PET-MAD-S 1.6 (machine-learned potential) run on antimony triiodide (SbI3), sheet (remark: without LO-TO splitting) finished: highest-frequency Γ mode without LO–TO splitting = 173 1/cm
PET-MAD-S 1.6 (machine-learned potential) run on Ru2W [Fd-3m] (remark: without LO-TO splitting) finished: highest-frequency Γ mode without LO–TO splitting = 330 1/cm
DFT (PBEsol) run on tetragonal germanium dioxide, at p = 10 GPa (remark: without LO-TO splitting) finished: highest-frequency Γ mode without LO–TO splitting = 869 1/cm; vs observed: GeO2 (rutile, P42/mnm) at ambient pressure: highest zone-centre phonon 870 cm⁻¹ (B2g Raman)
PET-MAD-S 1.6+D3(BJ) (machine-learned potential) run on MoSeTe [P-6m2] (remark: without LO-TO splitting) finished: highest-frequency Γ mode without LO–TO splitting = 344 1/cm
PET-MAD-S 1.6 (machine-learned potential) run on NbTaO4 [Pmn21] (remark: without LO-TO splitting) finished: highest-frequency Γ mode without LO–TO splitting = 658 1/cm
r2SCAN meta-GGA run on In3GaSb2P2 [Cmm2] (remark: without LO-TO splitting) finished: highest-frequency Γ mode without LO–TO splitting = 298 1/cm
DFT (PBE) run on wurtzite beryllium telluride, biaxially strained by -1.2% in the (0001) plane (remark: without LO-TO splitting) finished: highest-frequency Γ mode without LO–TO splitting = 501 1/cm; vs observed: BeTe (F-43m): highest zone-centre phonon 461 cm⁻¹ (film, Raman scattering)
PET-OMAD-S (machine-learned potential) run on Hf2CSi [Pmc21] (remark: without LO-TO splitting) finished: highest-frequency Γ mode without LO–TO splitting = 460 1/cm